DFT results

Cd6HgTe7 in R3m; Stillinger-Weber (force field); single-crystal elastic constant C44: 17.31 GPa; ν (Hill average): 0.305; polycrystalline longitudinal sound velocity: 3.317 km s⁻¹; transverse sound velocity v_t of the polycrystalline aggregate: 1.756 km s⁻¹; θ_D from the mean sound velocity: 180.5 K
Al3GaSbAs3 in #156; PET-OMAD-S (machine-learned potential); lowest ω_opt(Γ) (< 0 if imaginary): 46.15 cm^-1
AlIn4P4As in #160, +2% biaxial strain in the (11-20) plane, other dimensions held; GFN1-xTB (tight binding); total energy per atom referenced to zero strain: 9.075 meV per atom; direction-averaged in-plane stress σ_ip (positive for tension): 2.726 GPa
Fe5Si in #189, +1% biaxial strain in the (0001) plane, other dimensions held; PBEsol+DMFT; largest persistent d-electron local moment in the paramagnet: 0.825 Bohr magnetons; largest equal-time local magnetic moment of any d shell: 1.942 Bohr magnetons; m*/m_band: 2.105
ScPd6Sb in P4/mmm, +1.2% biaxial strain in the (100) plane; r²SCAN; c: 4.075 Å; crystallographic density D_x: 10.32 g/cm³; mean nearest-neighbor separation: 2.773 Å; minimum first-shell distance around Sb: 2.789 Å; d_max from Sb to its first coordination shell: 2.869 Å; strain perpendicular to the (100) plane: -0.963 %
Al3Ag3Co2 in #123, at 2.5 GPa; GGA-PBEsol; net magnetic moment μ: 0.1 μ_B/atom
Au7Si in #225; LDA; calculated VBM–CBM gap: 0.0 eV
Ag2BiGaS4 in I-42m; GGA-PBEsol; direction-averaged hole mass m_h (harmonic mean): 0.633 mₑ
NiAu3Mo in #15; GGA-PBEsol; formation energy from the elements: 0.2 eV/atom
K3AsP2 in #15; r²SCAN; formation energy from the elements: -0.4 eV/atom
AlGaSe2 in #187, -3% biaxial strain in the (0001) plane; DD-r2SCANH; calculated VBM–CBM gap: 2.5 eV
C10H6S2 in #2, at 0.5 GPa; r2SCAN+D3(BJ)-ATM; calculated VBM–CBM gap: 2.5 eV
BiLaRb2S4 in #10, at 1 GPa; HSE; calculated direct band gap: 2.937 eV
MnNaKCl6 in #149; GGA-PBEsol; B_0: 13 GPa
TiHf2O5 in #36, at 6 GPa; r²SCAN; maximum local spin moment: 1.277 Bohr magnetons
CoMoAs2 in P63/mmc; HSE; formation energy from the elements: -0.2 eV/atom
GaPt2PdSc4 in #166, +1.5% uniaxial strain along [0001]; HISS; average DOS within approximately ±0.2 eV of the Fermi level: 0.456 states/eV per atom
WCoNi6 in Fmmm; r²SCAN; average DOS within approximately ±0.2 eV of the Fermi level: 0.882 states/eV per atom; spin polarisation near the Fermi level: -32.43 %; maximum local spin moment: 1.814 Bohr magnetons
Co6FeNi in #65; GGA-PBEsol; crystallographic density D_x: 9.245 g/cm³; mean nearest-neighbor separation: 2.441 Å; cell parameter a: 4.931 Å; b: 13.89 Å; c: 2.456 Å; average nearest-neighbor distance at the 12-coordinate Ni site: 2.466 Å
BeO in Fm-3m; r2SCAN0; calculated direct band gap: 12.37 eV [observed: BeO (P63mc): band gap = 10.5 eV]
Pd2FeTi in #139; optB86b-vdW; net magnetic moment μ: 0.6 μ_B/atom
hexagonal diamond Si in P63/mmc; LDA; cell volume per atom: 20 Å³ per atom [observed: Si (Fd-3m): volume = 20.02 Å³/atom (298 K, diffraction)]
Ti2SiGeO8 in #119; HSE; calculated direct band gap: 4.454 eV; median energy of optical excitations: 8.237 eV
GeBiSbTe4, free-standing 2D crystal, +2.4% biaxial strain in its plane; GW (G0W0 from PBE); calculated direct band gap: 0.771 eV